Computed values

* rock-salt NaBr, [110] axis strained uniaxially by +2%: PET-OMAD-S+D3(BJ) (machine-learned potential) mean atomic volume 25 Å3/atom; vs lab value: unstrained NaBr (Fm-3m): volume 26.65 Å³/atom (305 K, diffraction)
* fcc Ca, [111] axis strained uniaxially by -1.5%: LDA mean atomic volume 38 Å3/atom; vs lab value: unstrained Ca (Fm-3m): volume 43.34 Å³/atom (diffraction)
* tetragonal AlScIn₂N₄ (No. 139), under 8 GPa pressure: r2SCAN+D3(BJ)-ATM+SOC mean atomic volume 11 Å3/atom
* cubic Li₂PdSb (No. 216): r2SCAN-L mean atomic volume 16 Å3/atom